| Crystal | Space group | System | Functional | Remark | Result | lab value |
|---|---|---|---|---|---|---|
| SnTiS4 | P3m1 | - | HSE06 hybrid DFT | - | calculated lowest direct bandgap 1.409 eV | - |
| Y5InN6 | C2/m | - | PET-MAD-S 1.6 (machine-learned potential) | - | ΔH_f -1.7 eV/atom | - |
| KLaO6Ti2 | P4/mmm | biaxial ε_∥ = -2.4%, (001) plane | DFT (PBEsol) | - | volume per atom 11 Å³ per atom | - |
| AgGeTi | I4/mmm | - | PET-OMat-S (machine-learned potential) | - | lowest optical-branch frequency at the BZ center (negative for an imaginary mode) 49.77 cm^-1 | - |
| ordered Ge0.375Si0.625 | Amm2 | - | Tersoff (force field) | without LO-TO splitting | highest Γ-point phonon frequency 516 cm^-1 | - |
| MnFePd6 | P4/mmm | -0.75% biaxial strain in the (001) plane | DFT (PBEsol) | - | magnetic moment 1.1 μB/atom | - |
| sellaite (F2Mg) | - | biaxial ε_∥ = +1.6%, (001) plane | DFT (PBE) | - | lattice strain perpendicular to the (001) planes -0.917 % | - |
| rutile O2Sn | P4_2/mnm | applied [100]–[001] shear of +1.5% | PBE+SOC | - | lowest optical-branch frequency at the BZ center (negative for an imaginary mode) 109.3 cm^-1 | - |
| CaMg2Sb2 | P-3m1 | biaxial ε_∥ = -1.5%, (0001) plane | DFT (PBEsol) | - | a-axis lattice constant 4.573 Å; cell parameter along the c axis 7.538 Å; density ρ 4.041 g/cc; mean NN distance 2.893 Å; shortest Mg–neighbor distance in the first coordination shell 2.814 Å; longest Mg–X distance (X = first-shell neighbor) 2.919 Å | unstrained CaMg2Sb2 (Al2CaSi2 type, P-3m1): density = 3.95 g/cm³ (direct density measurement); unstrained CaMg2Sb2 (P-3m1): a = 4.649, c = 7.561 Å (polycrystal, powder X-ray diffraction) |
| AsISn2 | R-3m | external pressure of 3 GPa | PET-OMat-S (machine-learned potential) | - | volume per atom 29 Å³ per atom | - |
| Heusler InMgNi2 | - | biaxial ε_∥ = -1.5%, (001) plane | optB88-vdW | - | density of states at the Fermi energy 0.595 states/eV per atom; ⟨v_F⟩ 5.931 10⁵ m/s; strain energy per atom 1.816 meV/atom; ⟨σ_∥⟩ (tension positive) -1.431 GPa | - |
| 4H-GaSe | - | uniaxial strain ε = +0.5% along [11-20] | r2SCAN+D3(BJ) | - | directional harmonic mean hole mass ⟨1/m_h*⟩⁻¹ 0.305 m0; strain energy per atom 0.163 meV/atom; uniaxial stress (tension positive) 0.449 GPa | GaSe (P63mc): hole mass = 2.16 m_e (film, 1 layer, in the basal plane, room-temperature ARPES) |
| CdHgS4Zn2 | P3m1 | biaxial ε_∥ = -3%, (0001) plane | GW (G0W0 from PBE) | - | calculated lowest direct bandgap 1.120 eV | - |
| MnCoPtNi | Imma | -3% biaxial strain in the (001) plane | DFT (PBEsol) | doubtful | mean NN distance 2.530 Å; shortest Pt–neighbor distance in the first coordination shell 2.530 Å | - |
| CdHgO7V2 | C2 | - | SevenNet-l3i5 (machine-learned potential) | - | shear modulus (VRH average) 17.43 GPa; Hill-averaged Young's modulus 48.40 GPa; polycrystalline Poisson's ratio ν (Hill average) 0.388; longitudinal sound speed in the polycrystalline material 4.283 km s⁻¹; speed of sound (shear waves, polycrystal) 1.831 km s⁻¹; θ_D from the mean sound velocity 248.2 K | - |
| monoclinic Cd3O6Te | - | biaxial ε_∥ = -3%, (010) plane | DFT (PBEsol) | - | volume per atom 12 Å³ per atom | - |
| BiNaS2 | R-3m | uniaxial strain ε = +2% along [11-20] | r2SCAN meta-GGA | - | calculated lowest direct bandgap 1.886 eV | BiNaS2 (alloy, Fm-3m): band gap = 1.4 eV (nanostructure, optical absorption) |
| cubic perovskite BaO3Ti | - | biaxial ε_∥ = +0.8%, (110) plane | CHGNet 0.3.0 (machine-learned potential) | - | strain energy per atom 1.586 meV/atom; ⟨σ_∥⟩ (tension positive) 2.394 GPa | - |
| monoclinic Mo2O8Zr | C2/c | biaxial ε_∥ = +3%, (010) plane | PET-OMat-S (machine-learned potential) | - | volume per atom 14 Å³ per atom | unstrained Mo2O8Zr (C2/c): volume = 13.00 Å³/atom (diffraction) |
| WMoO6 | P21 | +1% biaxial strain in the (001) plane | PBE0@PBE | - | calculated lowest direct bandgap 3.479 eV | - |
| Mg4Se3S | Pm-3m | - | HSE06 hybrid DFT | - | calculated lowest direct bandgap 2.758 eV | - |
| BaO6SrTi2 | I4mm | - | r2SCAN meta-GGA | - | electron effective mass 0.64 m0 | - |
| GeO6Si2 | C222 | biaxial ε_∥ = -1.6%, (001) plane | DFT (PBEsol) | doubtful | directional harmonic mean hole mass ⟨1/m_h*⟩⁻¹ 2.485 m0 | - |
| NbSn2S3Se3 | P3m1 | - | r2SCAN meta-GGA | doubtful: it includes the strain energy of another functional's geometry | ΔH_f -0.6 eV/atom | - |
| MoSSe | Cm | -2.4% biaxial strain in the (100) plane | LAK | - | calculated lowest direct bandgap 1.229 eV | - |
| Cr3FeTaW | P-3m1 | - | DFT (PBE) | - | maximum spin magnetic moment on a single atom 1.040 μ_B | - |
| ordered AlP0.6As0.4 | I-4m2 | biaxial ε_∥ = -1.5%, (110) plane | PET-OMat-S+D3(BJ) (machine-learned potential) | - | strain energy per atom 3.596 meV/atom; ⟨σ_∥⟩ (tension positive) -1.829 GPa | - |
| Al2GaBAs4 | P-42m | +2.4% biaxial strain in the (001) plane, other dimensions held | DFT-LDA | - | directional harmonic mean hole mass ⟨1/m_h*⟩⁻¹ 0.138 m0 | - |
| CoCuAl | P3m1 | - | MACE-MPA-0 (machine-learned potential) | - | elastic stiffness coefficient c44 58.21 GPa; polycrystalline Poisson's ratio ν (Hill average) 0.320; longitudinal sound speed in the polycrystalline material 5.581 km s⁻¹; speed of sound (shear waves, polycrystal) 2.870 km s⁻¹; θ_D from the mean sound velocity 415.9 K | - |
| CdPbSe2 | P-4m2 | - | MACE-MPA-0 (machine-learned potential) | - | volume per atom 35 Å³ per atom | - |
| BaSr2Hf3O9 | P-3m1 | - | r2SCAN meta-GGA | - | volume per atom 14 Å³ per atom | - |
| Hf8N5 | P-4m2 | +3.6% uniaxial strain along [001] | r2SCAN meta-GGA | - | average lateral strain -0.757 % | - |